## ordered ZnSe0.4Te0.6 (space group R3m), ε_biax = +2% in the (10-10) plane
SevenNet-0+D3(BJ) (machine-learned potential) results
volume: 26 Å³ per atom

## Li7O6Ti (space group R3)
WC results
density of states within about 0.4 eV of the Fermi level: 0.371 states/eV per atom

## MnSe (space group I-4m2), +1% biaxial strain in the (110) plane
HSE06 results
net moment: 0.0 μB per atom

## ordered NbW0.5Mo0.5S3Se, nanosheet, isotropic in-plane strain of +1.5%
PBEsol results
theoretical band gap: 0.0 eV

## ZnAl2O4 spinel (space group Fd-3m)
PET-OMAD-S+D3(BJ) (machine-learned potential) results
volume: 9 Å³ per atom
measured: volume = 9.44 Å³/atom (diffraction)

## WCrN (space group P4/nmm), +2% uniaxial strain along [110], other dimensions held
rSCAN results
density of states within about 0.2 eV of the Fermi level: 0.448 states/eV per atom

## Cu2O (space group Pn-3m), +1.6% biaxial strain in the (001) plane
CHGNet 0.3.0 (machine-learned potential) results
volume: 13 Å³ per atom
measured: unstrained Cu2O (Pn-3m): volume = 12.96 Å³/atom (diffraction)

## MnPtSb (space group F-43m)
PBE results
net moment: 1.3 μB per atom
measured: saturation moment per atom = 1.38 μB

## NaI (sodium iodide) (space group Fm-3m), +1% biaxial strain parallel to (111), zero out-of-plane strain
PBE results
hole mass (harmonic mean over directions): 0.859 m_e
energy relative to the unstrained cell: 0.746 meV/atom
mean in-plane stress, positive in tension: 0.330 GPa

## GeHf2O6 (space group P-3m1), with the lattice vectors of Hf2ZrO6
r2SCAN results
theoretical smallest direct gap: 2.590 eV

## ordered Sn0.5Si0.5S0.5Se1.5, nanosheet
HSE06 results
remark: doubtful
electron affinity: 5.5 eV

## AsHTe3 (space group R-3)
PBEsol results
lattice constant a: 7.128 Å
lattice constant c: 15.49 Å
density: 6.704 g/cm³
mean distance to the nearest neighbour: 2.363 Å

## ordered In0.5Ga0.5Se, nanosheet
optB86b-vdW results
remark: doubtful
ionization potential: 6.0 eV

## wurtzite AlSb (space group P63mc)
GW (G0W0@PBE) results
theoretical smallest direct gap: 1.707 eV
measured: AlSb (F-43m): smallest direct gap = 2.39 eV (extrapolated to 0 K)

## Br2Ni2OS (space group Pmm2), at p = 1.5 GPa
rev-vdW-DF2 results
lattice constant a: 3.292 Å
lattice constant b: 4.248 Å
lattice constant c: 7.609 Å
density: 5.076 g/cm³
mean distance to the nearest neighbour: 2.206 Å
shortest distance from Br to its first shell of neighbours: 2.365 Å

## CuInSn (space group I4mm), at p = 2 GPa
PET-OMat-S (machine-learned potential) results
volume: 21 Å³ per atom

## ordered Mo0.75W0.25S2 (space group Pmm2), ε_biax = -1.6% in the (010) plane
rev-vdW-DF2 results
theoretical band gap: 0.8 eV

## O5TaV (space group Pmn2_1)
PBE results
volume: 13 Å³ per atom
measured: O5TaV (Pnma): volume = 16.19 Å³/atom (diffraction)

## Fe2MnNi2 (space group P4/mmm), -2.25% uniaxial strain parallel to [001]
PBE results
remark: doubtful
density of states within about 0.2 eV of the Fermi level: 0.925 states/eV per atom
spin polarisation near the Fermi level: -7.12 %
largest spin moment on one atom: 3.110 μB
energy relative to the unstrained cell: 1.943 meV/atom
uniaxial stress, positive in tension: -2.175 GPa

## Al2CoRu (space group Fm-3m)
PBE results
density: 7.029 g/cm³
mean distance to the nearest neighbour: 2.541 Å
lattice constant a: 5.869 Å
mean distance from the Ru site to its 8 nearest neighbours: 2.541 Å

## As2Ga3P (space group Imm2)
HSEsol results
theoretical band gap: 1.7 eV

## ordered In0.75Ga0.25Se0.75S0.25 (space group P3m1)
LDA results
volume: 26 Å³ per atom

## ordered Sn0.75Ge0.25S0.25Se1.75, nanosheet, isotropic in-plane strain of +1%
PBEsol results
hole mass (harmonic mean over directions): 0.346 m_e
energy relative to the unstrained cell: 1.879 meV/atom
mean in-plane stress, positive in tension: 0.828 N/m

## rock-salt TiC (space group Fm-3m)
PBEsol results
bulk modulus: 270 GPa
measured: bulk modulus = 240.1 GPa

## PbHfO3 (space group P4mm), at 4 GPa
PBEsol0 results
remark: doubtful: it includes the strain energy of another functional's geometry
enthalpy relative to the Pm-3m structure: -30.14 meV/atom

## Cd2Bi2Te5 (space group P-3m1)
LDA results
theoretical band gap: 0.0 eV

## ilmenite-type zinc metatitanate (space group R-3)
PBE results
theoretical band gap: 3.1 eV
measured: band gap = 3.1 eV

## AuGaAl (space group F-43m)
WC results
energy of formation: -0.3 eV per atom

## pyrite-type palladium disulfide (space group Pa-3)
PET-OMAD-S (machine-learned potential) results
volume: 17 Å³ per atom
measured: PdS2 (Pbca): volume = 18.99 Å³/atom (diffraction)

## Eu2Pd5Sn4 (space group Cmce)
PBE+U results
volume: 23 Å³ per atom

## rutile TaO2 (space group P42/mnm)
PBE results
density: 9.846 g/cm³
mean distance to the nearest neighbour: 2.023 Å
lattice constant a: 4.994 Å
lattice constant c: 2.879 Å
mean distance from the Ta site to its 6 nearest neighbours: 2.065 Å
measured: density = 10 g/cm³ (tetragonal, 298 K), a = 4.709, c = 3.065 Å (tetragonal)

## BiKNaNbO6 (space group Pmmm)
rSCAN results
remark: doubtful
density of states within about 0.2 eV of the Fermi level: 0.061 states/eV per atom